Calculated properties

Nb3NiSi4 (Pm); PBEsol; volume: 14 Å³/atom
titanium(IV) oxide (P42/mnm), on the lattice of SnO2; MACE-MPA-0 (machine-learned potential); bulk modulus: 85 GPa; vs measured: TiO2 (rutile, P42/mnm): bulk modulus = 203 GPa (isothermal, pressure derivative assumed 4, static compression)
Pb2BiTaO6 (P4/mmm); MACE-MPA-0 (machine-learned potential); lowest optical phonon at the zone centre (negative if imaginary): -248.2 cm⁻¹
Au2AgSn (Amm2); PBE (remark: doubtful: it includes the strain energy of another functional's geometry); energy of formation: 0.0 eV/atom
Ta3Nb4N7 (C2/m); LDA; energy of formation: -1.6 eV/atom
InAlN2 (R-3m), -0.5% biaxial strain in the (0001) plane; WC; volume: 10 Å³/atom
Bi3Sb (Pm), +2.25% uniaxial strain along [001], other dimensions held; LDA; energy relative to the unstrained cell: 3.584 meV/atom; uniaxial stress, positive in tension: 1.450 GPa
lanthanum yttrium sulfide (P3m1); LDA; calculated smallest direct gap: 1.877 eV; vs measured: LaYS3 (P21/m): band gap = 2.0 eV (at an unstated temperature)
BaSrZr2O6 (Amm2), +1.2% uniaxial strain along [001]; rigid-ion Morse (force field) (remark: doubtful); energy relative to the unstrained cell: 1.481 meV/atom; uniaxial stress, positive in tension: 2.714 GPa
Li2TaNbO6 (R3); PET-OMAD-S (machine-learned potential); volume: 11 Å³/atom
Mo2GaC MAX phase (P63/mmc), +1.2% biaxial strain in the (0001) plane; r2SCAN; density of states within about 0.2 eV of the Fermi level: 0.542 states/eV per atom
kesterite copper zinc tin selenide, +1.5% biaxial strain in the (001) plane, other dimensions held; PBEsol; calculated band gap: 0.0 eV; vs measured: unstrained Cu2ZnSnSe4 (kesterite, I-4): band gap = 1.0 eV (approximate value)
beta-TiBr3 (P63/mcm), +3.6% biaxial strain in the (0001) plane; PBE+D3(BJ); calculated band gap: 0.0 eV
SrAl2HfO6 (Imm2), +2% biaxial strain in the (100) plane; PBE; energy relative to the unstrained cell: 9.154 meV/atom; mean in-plane stress, positive in tension: 6.973 GPa
FeCo2Pt (Fm-3m); LDA; density of states within about 0.2 eV of the Fermi level: 1.521 states/eV per atom; mean Fermi velocity: 2.161 10⁵ m/s; spin polarisation near the Fermi level: -67.93 %; largest spin moment on one atom: 2.602 μB
monoclinic disodium carbonate; vdW-DF-cx; volume: 12 Å³/atom; vs measured: volume = 11.39 Å³/atom (110 K, diffraction)
D019 Ti3Sn (P63/mmc); PET-OMAD-S (machine-learned potential); volume: 17 Å³/atom
CSi5 (P31m); GFN1-xTB (tight binding); lowest optical phonon at the zone centre (negative if imaginary): 118.9 cm⁻¹
MgSb2 (Amm2); LAK (remark: doubtful: it includes the strain energy of another functional's geometry); energy relative to the P21/m structure: 61.54 meV/atom
HfNb2TiO8 (Pm), -1.2% uniaxial strain along [100]; SevenNet-0 (machine-learned potential); volume: 12 Å³/atom
Sc3GaAlN5 (I4mm), +1.5% biaxial strain in the (001) plane, other dimensions held; r2SCAN; mean electron mass: 0.30 m_e
CaMgZn4As4 (P2/m), -3.6% biaxial strain in the (001) plane; PET-OMAD-S (machine-learned potential); lowest optical phonon at the zone centre (negative if imaginary): 66.94 cm⁻¹
Mo2SSe3, 2D sheet, +0.75% biaxial strain in its plane; PET-OMAD-S+D3(BJ) (machine-learned potential); energy relative to the unstrained cell: 1.568 meV/atom; mean in-plane stress, positive in tension: 1.125 N/m
ScInN2 (C2/m), +3% biaxial strain in the (001) plane; PBEsol; volume: 12 Å³/atom